{"compound": "trigonal BAl5N5P", "space_group": "No. 156", "system": "+1.6% uniaxial strain along [0001]", "method": "DFT (PBEsol)", "electron band mass [mₑ]": 0.64}
{"compound": "Sn2Ge2SSe3", "space_group": "Pm", "method": "rev-vdW-DF2", "shortest Se nearest-neighbour distance [angstrom]": 2.598, "longest Se bond length in the first coordination shell [angstrom]": 2.814}
{"compound": "Fe3CoPdNi", "space_group": "Cm", "system": "+2.4% uniaxial strain along [001], other dimensions held", "method": "DFT (PBEsol)", "magnetic moment [Bohr magnetons per atom]": 1.75}
{"compound": "ZnGeN2", "space_group": "R-3m", "method": "optB88-vdW", "elastic-constant Debye temperature TD [K]": 634.6}
{"compound": "hexagonal K3Sb", "space_group": "No. 194", "method": "vdW-DF-cx", "lowest zone-center optical phonon frequency (negative if imaginary) [1/cm]": 44.20}
{"compound": "YSc4N5", "space_group": "I4/mmm", "method": "DFT (PBEsol)", "lowest zone-center optical phonon frequency (negative if imaginary) [1/cm]": 92.17}
{"compound": "monoclinic ordered AlP0.5As0.5", "space_group": "No. 6", "method": "DFT (PBEsol)", "crystal density [g cm⁻³]": 3.071, "nearest-neighbor distance averaged over all atoms [angstrom]": 2.396, "lattice constant a [angstrom]": 6.821, "b [angstrom]": 3.940, "lattice parameter c [angstrom]": 9.649, "angle between the a and c axes of the conventional cell [degrees]": 90.02}
{"compound": "orthorhombic CoNi3Si8", "space_group": "No. 74", "method": "DFT-LDA", "atomic volume [Å3/atom]": 12.5}
{"compound": "B2 NbRu", "method": "LDA+SOC", "N(E) within ~0.2 eV of EF [states/eV per atom]": 1.532, "Fermi velocity averaged over the Fermi surface [10⁵ m/s]": 3.276}
{"compound": "cubic V2HfSi", "space_group": "No. 225", "system": "+2% uniaxial strain along [001]", "method": "DFT-LDA", "remark": "doubtful", "calculated bandgap [eV]": 0.00}
{"compound": "monoclinic ordered GaP0.875Sb0.125", "space_group": "No. 8", "method": "GFN1-xTB (tight binding)", "atomic volume [Å3/atom]": 23.2}
{"compound": "orthorhombic HfZr2SiO8", "space_group": "No. 25", "method": "SevenNet-l3i5 (machine-learned potential)", "atomic volume [Å3/atom]": 10.9}
{"compound": "orthorhombic TiNb7N8", "space_group": "No. 65", "method": "r2SCAN meta-GGA", "ΔHf [eV/atom]": -1.27}
{"compound": "TmLi2In", "space_group": "Fm-3m", "method": "MACE-MPA-0 (machine-learned potential)", "speed of sound (longitudinal, polycrystalline) [km s⁻¹]": 3.844, "polycrystalline shear wave velocity [km s⁻¹]": 2.223, "elastic-constant Debye temperature TD [K]": 271.9}
{"compound": "Ni2Ge", "space_group": "P63/mmc", "system": "-1% biaxial strain in the (0001) plane", "method": "BLYP", "calculated bandgap [eV]": 0.00}
{"compound": "cubic CrTe2", "space_group": "No. 205", "method": "SevenNet-0 (machine-learned potential)", "remark": "doubtful: it includes the strain energy of another functional's geometry", "energy relative to the 1T phase [meV per atom]": 59.52}
{"compound": "tetragonal K2Mg2SbBi", "space_group": "No. 99", "method": "DFT (PBE)", "remark": "doubtful", "hole effective mass mh* harmonically averaged over directions [mₑ]": 0.234}
{"compound": "orthorhombic AlNbTe4", "space_group": "No. 23", "system": "+2.25% shear strain between [010] and [001]", "method": "optB88-vdW", "strain energy [meV per atom]": 0.430, "shear stress τ [GPa]": 0.169}
{"compound": "monoclinic PtPd2NiSi4", "space_group": "No. 6", "method": "SevenNet-0 (machine-learned potential)", "remark": "without LO-TO splitting", "highest phonon wavenumber at q = 0 (without LO–TO splitting) [1/cm]": 341}
{"compound": "tetragonal NaCuSe", "space_group": "No. 129", "system": "+2.4% uniaxial strain along [110], other dimensions held", "method": "DFT (PBEsol)", "remark": "without LO-TO splitting", "highest phonon wavenumber at q = 0 (without LO–TO splitting) [1/cm]": 190}
{"compound": "low quartz (SiO2)", "method": "DFT (PBEsol)", "lowest zone-center optical phonon frequency (negative if imaginary) [1/cm]": 121.3}
{"compound": "cubic MgTiO3", "space_group": "No. 221", "observed": "MgTiO3 (R-3): volume = 10.25 Å³/atom (diffraction)", "method": "DFT (PBE)", "atomic volume [Å3/atom]": 11.3}
{"compound": "MoS2", "system": "nanosheet, +1.5% uniaxial strain in its plane, at right angles to a shortest lattice vector, other dimensions held", "method": "HSE06 hybrid DFT", "E_vac − E_CBM [eV]": 4.39}
{"compound": "orthorhombic Ba2Fe4S3Se3", "space_group": "No. 38", "method": "DFT (PBEsol)", "remark": "doubtful", "longest S bond length in the first coordination shell [angstrom]": 2.151}